With revPBE, we obtain for a tetragonal HfO2(100) slab (5.3 Å thick film) an E_vac − E_CBM of 1.91 eV. Experiment gives HfO2 (phase not stated) an electron affinity of 2.7 eV.

With HSE06@PBE, we obtain for an Al1 As2 Ga2 Sb1(100) slab (I-4m2) (4.2 Å thick film) an E_vac − E_CBM of 3.69 eV.

With PBE, we obtain for a h-MgO(0001) slab (P6_3/mmc) (8.5 Å thick film) an E_vac − E_CBM of 2.22 eV. Measurements on MgO (Fm-3m) find an electron affinity of 1 eV.

Calculations on a sheet of In3GaSe4 (P21/m) (2 layers) with HSE06@PBE yield an E_vac − E_CBM of 4.25 eV.

With PBE, we obtain for a slab model of the (100) surface of O2 Zr1 (thickness ≈ 10 Å) an E_vac − E_CBM of 3.71 eV.

With r2SCAN+rVV10, we obtain for a freestanding sheet of rhombohedral WS2 (1 ML) an E_vac − E_CBM of 3.85 eV.

Calculations on a freestanding sheet of tetragonal AgI (P4/nmm) (3 monolayers) with PBE+D3 yield an E_vac − E_CBM of 3.92 eV.

Calculations on the (110) surface of SiSn (F-43m) (10.7 Å film, hydrogen-capped) with RPBE yield an E_vac − E_CBM of 3.31 eV.

Calculations on a Li1 Sb1 Te2(100) slab (P-42_1m) (11.0 Å thick film) with r²SCAN (remark: doubtful: the cell's symmetry or starting geometry may have kept it from a lower structure) yield an E_vac − E_CBM of 4.70 eV.

With PBE, we obtain for an Al2 As3 Ga1(010) slab (Imm2) (6.1 Å thick film) an E_vac − E_CBM of 4.83 eV.

Calculations on a freestanding sheet of beta-V2O5 (2 monolayers) with PBE+D3(BJ) yield an E_vac − E_CBM of 7.28 eV. As measured, V2O5 (Pmmn) has an electron affinity of 6.46 eV.

With PBEsol, we obtain for an α-quartz SiO2(0001) slab (P3_221) (7.4 Å thick film) an E_vac − E_CBM of 4.99 eV. When SiO2 (amorphous) is measured, the electron affinity is 0.9 eV (298 K).

With PBEsol, we obtain for an α-PbO2-type GeO2(100) slab (8.7 Å thick film) an E_vac − E_CBM of 6.65 eV.

Calculations on a freestanding sheet of S1 Se1 Sn1 (Cm) (2 monolayers) with PBE+D3(BJ) (remark: doubtful) yield an E_vac − E_CBM of 5.32 eV.

Calculations on a Mg1 O2 Sn1(010) slab (P2_1/m) (7.1 Å thick film) with PBEsol yield an E_vac − E_CBM of 2.91 eV.

Calculations on a Hf1 O4 Ti1(010) slab (Pc) (15.8 Å thick film) with HSE06 yield an E_vac − E_CBM of 4.12 eV.

Calculations on a Ge1 Sn1(11-20) slab (P6_3mc) (4.3 Å layer with hydrogen surface passivation) with PBEsol yield an E_vac − E_CBM of 2.96 eV.

Calculations on a Bi1 Na1 S1 Se1(11-20) slab (R3m) (4.1 Å thick film) with HSE06@PBE yield an E_vac − E_CBM of 2.45 eV.

Calculations on a Se1 Zn1(110) slab (15.9 Å thick film) with PBE yield an E_vac − E_CBM of 4.22 eV. Experimentally, it has an electron affinity of 4.12 eV ((110) face, photoemission ionisation energy minus band gap).

Calculations on the (11-20) surface of CdZnS2 (P3m1) (5.9 Å film) with PBEsol yield an E_vac − E_CBM of 3.83 eV.

Calculations on an O1 Se1 Th1(100) slab (P4/nmm) (6.0 Å thick film) with LDA yield an E_vac − E_CBM of 3.11 eV.

Calculations on the (11-20) surface of SnGeSi4 (P3m1) (6.1 Å film, hydrogen-capped) with SCAN yield an E_vac − E_CBM of 3.29 eV.

With PBE, we obtain for a Bi2 O2 Se1(101) slab (I4/mmm) (11.2 Å thick film) an E_vac − E_CBM of 3.24 eV.

With HSE06@PBE, we obtain for a freestanding sheet of α-PtO2 (P-3m1) (4 monolayers) an E_vac − E_CBM of 5.11 eV.